Within revPBE+D3, BiPS4 (space group Ibca) is found to have a calculated band gap of 1.51 eV.
corundum-type Mg4Ta2O9 was studied in r2SCAN+D3 (remark: the highest polar mode's), where its TO phonon at Γ equals 772 cm⁻¹.
α-ZrCr2 was studied in PBE+D3, where its isotropic shear modulus equals 57.7 GPa, its isotropic Young's modulus equals 157 GPa, its isotropic Poisson's ratio equals 0.363, its elastic constant C11 equals 263 GPa, its elastic constant C12 equals 156 GPa and its elastic constant C13 equals 156 GPa.
CaC2-type GdC2 was studied in AM05, where its lattice constant a equals 3.676 Å and its lattice constant c equals 6.214 Å. Experimentally, it has a = 3.718, c = 6.275 Å (diffraction).